Calculated properties

According to PBEsol, rhombohedral Al₆WO₁₂ [R3̄] (at 4 GPa) has a lowest optical phonon at the zone centre (negative if imaginary) of 190.2 cm⁻¹, a mean electronic relative permittivity of 4.287, a long-wavelength refractive index (mean over directions) of 2.070 and a birefringence (extraordinary less ordinary index) of -0.040.
At the rev-vdW-DF2 level, tetragonal YCoC [P4₂/mmc] shows a computed band gap of 0.00 eV. Experimentally, it has a band gap of 0 eV (a metal, no gap).
At the HSE06 level, BN [Fmm2] shows a computed band gap of 4.62 eV. In the lab, BN (h-BN, P63/mmc) shows a band gap of 6.1 eV.
At the DD-RSH-CAM level, wurtzite BeTe [P63mc] (+0.75% biaxial strain in the (11-20) plane) shows a computed band gap of 3.06 eV. Experimentally, unstrained BeTe (zincblende, F-43m) has a band gap of 2.7 eV.